First-principles data

When HfNbO4 (space group P21/m) is calculated with PBEsol, the average of the 4 shortest interatomic distances from the Nb site is 2.060 angstrom.

When IrCoAl2 (space group I4/mmm) is calculated with PBE, the volume per atom is 12.8 Å3/atom.

We ran AM05 on AgMo (space group Cmmm, no. 65) (uniaxial strain ε = +3% along [100]) and found that its electronic density of states near the Fermi level (within about 0.2 eV) is 0.688 states/eV per atom, its mean Fermi velocity ⟨v$_F$⟩ is 5.636 10⁵ m/s, its strain energy per atom is 2.255 meV/atom and its axial stress under uniaxial loading (tensile positive) is 1.107 GPa.

We ran r²SCAN on delafossite CuLaO2 (space group R-3m) and found that its theoretical E$_{gap}$ is 2.75 eV.

When Na2TaNbO6 (space group R3) is calculated with PBE (remark: doubtful), the hole effective mass m$_h$* harmonically averaged over directions is 3.394 m₀.

We ran PBEsol on MgZn2O3 (space group Cmc21) (-1.5% biaxial strain in the (001) plane) and found that its strain energy per atom is 3.667 meV/atom and its ⟨σ$_∥$⟩ (tension positive) is -3.173 GPa.

When YOH (space group Fddd, no. 70) is calculated with PBEsol, the theoretical minimum vertical band gap is 2.390 eV.

When antiperovskite InLa$_3$O is calculated with MACE-MPA-0 (machine-learned potential), the heat of formation is -1.50 eV per atom.

When Pb$_5$Si$_2$C$_3$ (space group Cm, no. 8) is calculated with LAK (remark: doubtful: it includes the strain energy of another functional's geometry), the heat of formation is 0.96 eV per atom.

We ran LDA on Y2CoIn8 (space group P4/mmm) and found that its theoretical E$_{gap}$ is 0.00 eV. Measurements on it find a band gap of 0 eV (a metal, no gap).

When double perovskite strontium zinc tungstate (space group P2$_1$/c, no. 14) (uniaxial strain ε = +1.5% along [010]) is calculated with GLLB-SC, the theoretical minimum vertical band gap is 5.209 eV.

We ran LDA on a two-dimensional crystal of antimony and found that its E$_{vac}$ − E$_{VBM}$ is 5.08 eV.

When Pb8SeTe7 (space group C2/m) is calculated with PBE (remark: doubtful), the m$_e$* is 0.14 m₀.

When YVO3 (space group P63/mmc) is calculated with PBEsol, the magnetic moment is 0.34 μ_B/atom.

When ordered TiSi$_{0.5}$Ge$_{0.5}$ (space group Pmmm, no. 47) (+3% (001) biaxial strain) is calculated with LDA, the electronic density of states near the Fermi level (within about 0.2 eV) is 0.559 states/eV per atom and the ⟨σ$_∥$⟩ (tension positive) is 4.982 GPa.

When ordered W$_{0.75}$Mo$_{0.25}$O$_3$ (space group P4, no. 75) is calculated with PBE0@PBE, the theoretical E$_{gap}$ is 2.69 eV.

When Li$_6$CSe (space group P$\bar{6}$m2, no. 187) (pressure: 9 GPa) is calculated with r²SCAN, the volume per atom is 11.1 Å3/atom.

We ran PBEsol on Sn$_2$CdSr (space group Amm2, no. 38) (same cell size and shape as CaCdSn$_2$) and found that its mean nearest-neighbor separation is 2.976 angstrom and its average of the 9 shortest interatomic distances from the Sr site is 3.330 angstrom.

When Ti$_7$C$_3$N$_4$ (space group R3m, no. 160) (+1.5% biaxial strain in (11$\bar{2}$0), no Poisson relaxation) is calculated with r²SCAN, the mean nearest-neighbor separation is 2.140 angstrom, the shortest center-to-vertex distance in the Ti coordination polyhedron is 2.124 angstrom and the largest Ti–ligand distance in the first coordination shell is 2.210 angstrom.

When GaAuLi$_2$ (space group F$\bar{4}$3m, no. 216) (pressure: 10 GPa) is calculated with r²SCAN, the volume per atom is 13.2 Å3/atom. When GaAuLi2 (F-43m) at ambient pressure is measured, the volume is 14.81 Å³/atom (diffraction).

When AlTi$_6$SiC$_4$ (space group P$\bar{6}$m2, no. 187) (+3% biaxial strain in (0001), no Poisson relaxation) is calculated with PBEsol, the mean nearest-neighbor separation is 2.239 angstrom, the shortest center-to-vertex distance in the Si coordination polyhedron is 2.727 angstrom and the largest Si–ligand distance in the first coordination shell is 2.727 angstrom.

When 1T-tin(IV) sulfide (uniaxial [11$\bar{2}$0] strain of -3%, laterally clamped) is calculated with GW (G0W0@PBE), the theoretical minimum vertical band gap is 2.576 eV. As measured, unstrained SnS2 (CdI2 type (C6), P-3m1) has a smallest direct gap of 2.88 eV (direct transition, optical absorption).

We ran rev-vdW-DF2 on ordered GeS$_{0.125}$Se$_{0.875}$ (space group Cm, no. 8) (uniaxial [010] strain of -2.25%, laterally clamped) (remark: doubtful) and found that its hole effective mass m$_h$* harmonically averaged over directions is 0.364 m₀.

We ran PBE on W2CuMgO8 (space group P2) and found that its heat of formation is -2.00 eV per atom.

When CrCaLiF$_6$ (space group P$\bar{3}$1c, no. 163) (FM spin arrangement) is calculated with PBEsol, the heat of formation is -3.18 eV per atom.

When PbO-type iron(II) telluride is calculated with rVV10 (remark: without LO-TO splitting), the ω$_{max}$(Γ) is 262 cm^-1.

We ran PET-MAD-S 1.6 (machine-learned potential) on SrCaCd4Bi4 (space group P2/m) and found that its volume per atom is 31.9 Å3/atom.

We ran PET-OMAD-S (machine-learned potential) on SnPbCs$_2$I$_6$ (space group P4/mmm, no. 123) and found that its volume per atom is 47.4 Å3/atom.

When lithium gallium telluride (space group R3m, no. 160) (same cell size and shape as LiInTe$_2$) is calculated with PET-OMat-S (machine-learned potential), the bulk modulus is 12 GPa.

When GaSc$_2$P$_3$ (space group P$\bar{6}$m2, no. 187) is calculated with optB88-vdW, the electronic density of states near the Fermi level (within about 0.2 eV) is 0.244 states/eV per atom.

When Y$_2$GeSiO$_7$ (space group Cm, no. 8) is calculated with PBE0@PBE, the theoretical minimum vertical band gap is 7.128 eV.

We ran PBEsol on W$_4$Ti (space group Fmmm, no. 69) (-0.8% (001) biaxial strain) and found that its volume per atom is 15.6 Å3/atom.